Simulation summary

[r2SCAN] C₁₄H₁₂O₅ (space group P-1, triclinic): r2SCAN band gap without spin-orbit coupling = 2.81 eV
[r2SCAN] RbHgIrF6 (space group P312): r2SCAN band gap without spin-orbit coupling = 1.11 eV
[r2SCAN] RbYSnCl6 (space group P312): r2SCAN band gap without spin-orbit coupling = 4.23 eV
[r2SCAN] C₆H₁₂F₆O₈S₄Sr (space group C2/c, monoclinic): r2SCAN band gap without spin-orbit coupling = 5.78 eV
[r2SCAN] Tl₂Ag₃(PO₄)₃ (space group C2/c, monoclinic): r2SCAN band gap without spin-orbit coupling = 0.81 eV
[r2SCAN] C₂H₃KS₃ (space group P2₁/c, monoclinic): r2SCAN band gap without spin-orbit coupling = 2.49 eV
[r2SCAN] Pb₄Ga₄GeS₁₂ (space group P-42₁c, tetragonal): r2SCAN band gap without spin-orbit coupling = 2.68 eV; vs observed: band gap = 2.28 eV (optical absorption edge)
[r2SCAN] Pb5TeO8 (space group P21/c): r2SCAN band gap without spin-orbit coupling = 2.58 eV
[r2SCAN] ordered AuAlSe₁.₅S₀.₅ (space group C2, monoclinic): r2SCAN band gap without spin-orbit coupling = 2.28 eV
[r2SCAN] BiAuS₂ (space group Cm, monoclinic): r2SCAN band gap without spin-orbit coupling = 1.23 eV
[r2SCAN] Fr2Pb2O3 (space group I213): r2SCAN band gap without spin-orbit coupling = 2.08 eV
[r2SCAN] Ca₃MgSn₂ (space group Ibam, orthorhombic): r2SCAN band gap without spin-orbit coupling = 0.46 eV
[r2SCAN] C10H12AgF3N2O2 (space group P-1): r2SCAN band gap without spin-orbit coupling = 2.59 eV
[r2SCAN] KTe₃O₆F (space group R-3, rhombohedral): r2SCAN band gap without spin-orbit coupling = 3.68 eV
[r2SCAN] C10H9ClN4OS (space group P-1): r2SCAN band gap without spin-orbit coupling = 2.92 eV
[r2SCAN] CaTi₂O₅ (space group Pmmn, orthorhombic): r2SCAN band gap without spin-orbit coupling = 3.53 eV
[r2SCAN] K₃Ti₂NbO₈ (space group P-3m1, trigonal): r2SCAN band gap without spin-orbit coupling = 3.06 eV
[r2SCAN] Na₂SrMg(PO₄)₂ (space group C2/c, monoclinic): r2SCAN band gap without spin-orbit coupling = 6.07 eV
[r2SCAN] CuInHfSe₄ (space group Imma, orthorhombic): r2SCAN band gap without spin-orbit coupling = 0.33 eV
[r2SCAN] Y3Sc2Al3O12 (space group Ia-3d): r2SCAN band gap without spin-orbit coupling = 4.96 eV; vs observed: band gap = 6.0 eV (garnet, 298 K)
[r2SCAN] TlSrScBr₆ (space group P-31c, trigonal): r2SCAN band gap without spin-orbit coupling = 2.95 eV
[r2SCAN] BaAu₂F₁₂ (space group P-4m2, tetragonal): r2SCAN band gap without spin-orbit coupling = 2.39 eV
[r2SCAN] ordered LuSBr₀.₅Cl₀.₅ (space group Pmm2, orthorhombic): r2SCAN band gap without spin-orbit coupling = 3.18 eV
[r2SCAN] Ca₁₀(AsO₄)₆(CO₃) (space group P1, triclinic): r2SCAN band gap without spin-orbit coupling = 4.43 eV
[r2SCAN] Rb₂Re₃S₆ (space group C2/c, monoclinic): r2SCAN band gap without spin-orbit coupling = 1.63 eV